{"formula": "Mn5SiB2", "sg": "I4/mcm", "xc": "r²SCAN", "highest magnetic moment on any atom [μ_B]": 2.39, "saturation magnetic polarisation Js [T]": 1.39, "abs((N_↑ − N_↓)/(N_↑ + N_↓)) at EF [%]": 45, "E(lowest non-FM order) − E(FM) [meV per magnetic atom]": 56, "experimental value": "saturation moment per atom = 0.7664 μB (polycrystal, 5 K, SQUID magnetometry)"}
{"formula": "HfNbMnFe3", "sg": "R3m", "xc": "r²SCAN", "highest magnetic moment on any atom [μ_B]": 2.70, "saturation magnetic polarisation Js [T]": 1.03, "abs((N_↑ − N_↓)/(N_↑ + N_↓)) at EF [%]": 15, "E(lowest non-FM order) − E(FM) [meV per magnetic atom]": 57}
{"formula": "VCu3P2", "sg": "P21/m", "xc": "r2SCAN+rVV10", "highest magnetic moment on any atom [μ_B]": 1.78, "saturation magnetic polarisation Js [T]": 0.31, "abs((N_↑ − N_↓)/(N_↑ + N_↓)) at EF [%]": 56, "E(lowest non-FM order) − E(FM) [meV per magnetic atom]": 16}
{"formula": "Li4Mn8Fe3AlO16", "sg": "P-4m2", "xc": "r2SCAN+U", "highest magnetic moment on any atom [μ_B]": 3.98, "saturation magnetic polarisation Js [T]": 0.75, "E(lowest non-FM order) − E(FM) [meV per magnetic atom]": -198}
{"formula": "CaRu2Si", "sg": "Pmma", "xc": "r²SCAN", "remark": "the magnetic order is undecided", "highest magnetic moment on any atom [μ_B]": 0.97, "saturation magnetic polarisation Js [T]": 0.28, "abs((N_↑ − N_↓)/(N_↑ + N_↓)) at EF [%]": 22, "E(lowest non-FM order) − E(FM) [meV per magnetic atom]": 3.4}
{"formula": "Sr2BiFeO6", "sg": "P21/c", "xc": "r2SCAN+U", "highest magnetic moment on any atom [μ_B]": 3.95, "saturation magnetic polarisation Js [T]": 0.00, "E(lowest non-FM order) − E(FM) [meV per magnetic atom]": -80.3}
{"formula": "Nb2Cr4C3", "sg": "P4/nmm", "xc": "r²SCAN", "remark": "the magnetic order is undecided", "highest magnetic moment on any atom [μ_B]": 2.85, "saturation magnetic polarisation Js [T]": 0.00, "abs((N_↑ − N_↓)/(N_↑ + N_↓)) at EF [%]": 0.00}
{"formula": "VCoAu", "sg": "P4/nmm", "xc": "PBEsol", "remark": "the magnetic order is undecided", "highest magnetic moment on any atom [μ_B]": 0.43, "saturation magnetic polarisation Js [T]": 0.00, "abs((N_↑ − N_↓)/(N_↑ + N_↓)) at EF [%]": 0.00, "E(lowest non-FM order) − E(FM) [meV per magnetic atom]": -3}
{"formula": "U2Co2Al", "sg": "P4/mbm", "xc": "r²SCAN", "highest magnetic moment on any atom [μ_B]": 1.59, "saturation magnetic polarisation Js [T]": 0.42, "abs((N_↑ − N_↓)/(N_↑ + N_↓)) at EF [%]": 11}
{"formula": "ZrBe3", "sg": "R-3m", "xc": "r²SCAN", "highest magnetic moment on any atom [μ_B]": 0.46, "saturation magnetic polarisation Js [T]": 0.20, "abs((N_↑ − N_↓)/(N_↑ + N_↓)) at EF [%]": 22, "E(lowest non-FM order) − E(FM) [meV per magnetic atom]": 19}
{"formula": "CoTiO3", "sg": "R-3", "xc": "r2SCAN+U", "highest magnetic moment on any atom [μ_B]": 2.59, "saturation magnetic polarisation Js [T]": 0.00, "E(lowest non-FM order) − E(FM) [meV per magnetic atom]": -3, "experimental value": "ordered moment = 3.08 μB (ilmenite, for Co, 1.5 K, neutron powder diffraction)"}
{"formula": "Ba3Nb2Mo2O12", "sg": "I41/amd", "xc": "r²SCAN", "highest magnetic moment on any atom [μ_B]": 0.73, "saturation magnetic polarisation Js [T]": 0.00, "E(lowest non-FM order) − E(FM) [meV per magnetic atom]": -81.1}
{"formula": "MnFe4SiB2", "sg": "I4/mcm", "xc": "r²SCAN", "highest magnetic moment on any atom [μ_B]": 2.59, "saturation magnetic polarisation Js [T]": 1.63, "abs((N_↑ − N_↓)/(N_↑ + N_↓)) at EF [%]": 18, "E(lowest non-FM order) − E(FM) [meV per magnetic atom]": 53, "experimental value": "MnFe4SiB2 (alloy, tetragonal Cr5B3 type, I4/mcm): saturation moment per atom = 1.065 μB (5 K, SQUID magnetometry)"}
{"formula": "Y2CoVN4", "sg": "P21/m", "xc": "r²SCAN", "highest magnetic moment on any atom [μ_B]": 1.73, "saturation magnetic polarisation Js [T]": 0.00, "E(lowest non-FM order) − E(FM) [meV per magnetic atom]": -5}
{"formula": "Sc3CrN", "sg": "P-1", "xc": "PBEsol", "highest magnetic moment on any atom [μ_B]": 2.48, "saturation magnetic polarisation Js [T]": 0.00, "abs((N_↑ − N_↓)/(N_↑ + N_↓)) at EF [%]": 0.00, "E(lowest non-FM order) − E(FM) [meV per magnetic atom]": -63}
{"formula": "CoMn2O5", "sg": "Cc", "xc": "r2SCAN+U", "highest magnetic moment on any atom [μ_B]": 2.58, "saturation magnetic polarisation Js [T]": 0.43, "E(lowest non-FM order) − E(FM) [meV per magnetic atom]": -43}